SbB₃N₄ (space group P-6m2, hexagonal) (fixed AlB₃N₄ cell) was studied in GFN1-xTB (tight binding) (remark: doubtful: it relaxed to a cell whose proportions differ from the given one's by over 8%), where its density of electronic states g(E) within roughly 0.2 eV on either side of the Fermi level equals 0.132 states/eV per atom.
Within PET-OMAD-S (machine-learned potential), Ru₄SnSi₃ (space group R3, rhombohedral) is found to have a lowest Γ-point phonon frequency excluding acoustic modes (imaginary reported as negative) of 130.9 cm-1.
MnP₂O₇ (space group P6₃/m, hexagonal) (treated as non-magnetic) was studied in LDA, where its theoretical bandgap energy equals 0.0 eV.
Within WC, Ba₂ZrTiO₆ (space group Pmm2, orthorhombic) (+1.5% [001] uniaxial strain, lateral dimensions fixed) (remark: doubtful) is found to have a harmonic mean of the directional hole effective masses of 1.276 m₀.
Within rigid-ion Morse (force field), MnO (space group R-3m, rhombohedral) (-2% biaxial strain parallel to (0001)) is found to have a volume of 11 Å^3/atom. As measured, unstrained MnO (Fm-3m) has a volume of 10.97 Å³/atom (diffraction).
Within PBEsol, CuAlW₂O₈ (space group P2, monoclinic) (remark: doubtful) is found to have an electron effective mass of 2.02 m₀.
Nb₂W₂S₇Se (space group P3m1, trigonal) was studied in PBE+D3(BJ), where its density of electronic states g(E) within roughly 0.4 eV on either side of the Fermi level equals 0.359 states/eV per atom.
Within PBE, δ-TiH₂ is found to have a density of electronic states g(E) within roughly 0.2 eV on either side of the Fermi level of 0.565 states/eV per atom, a mean Fermi speed of 1.935 10⁵ m/s, an intraband plasma frequency ωp (isotropic average) of 2.937 eV and a ⟨ρλ⟩ (orientational average) of 10.67 10⁻¹⁶ Ω m².